Calculated properties

formula  symmetry  case  functional  calculated smallest direct gap [eV]  measured
CaCd2P2  P-3m1  -  GW (G₀W₀@PBE)  1.450  band gap 1.58 eV (powder, photoluminescence)
VFeP  F-43m  -  PBE0  2.985  -
rutile-type SiO$_{2}$  -  -  PBE0@PBE  7.900  optical gap 8.75 eV (single crystal, 290 K, optical absorption threshold)
ordered Sc$_{0.25}$In$_{0.5}$Ga$_{0.25}$N  P3m1  at p = 5 GPa  GW (G₀W₀@PBE)  1.562  -
Pb$_{2}$HfSnO$_{6}$  P4/mmm  -  LAK  3.176  -
KLaTi$_{2}$O$_{6}$  Amm2  strained +3.38% in shear between [100] and [001]  revTPSS  2.579  -
polar orthorhombic ZrO$_{2}$  -  (001) plane strained biaxially by -1%  DFT (PBE)  3.846  unstrained ZrO2 (monoclinic, P21/c): smallest direct gap 5.3 eV (electron energy loss spectroscopy)
Y$_{3}$Sc$_{2}$InN$_{6}$  P2/m  +0.75% strain applied along the [100] axis  HSEsol  1.527  -
cubic BAs  F-43m  -  DFT (PBE)  3.274  smallest direct gap 4.12 eV (298 K, ellipsometry)
ordered In$_{0.25}$Ga$_{0.75}$Te  P3m1  -  rev-vdW-DF2  0.183  -
CsKHfF$_{6}$  P3m1  (0001) plane strained biaxially by -1.2%  GLLB-SC  11.99  -
YSc2InN4  R-3m  -3.6% uniaxial strain along [0001], other dimensions held  DFT (r2SCAN)  2.006  -